Computed values

1. ordered In₀.₇₅Ga₀.₂₅P (space group #8), biaxial ε_∥ = +0.75%, (001) plane: GGA-PBE volume 25.2 Å³/atom
2. hexagonal close-packed zinc: GGA-PBEsol volume 13.9 Å³/atom [measured: volume = 15.21 Å³/atom (diffraction)]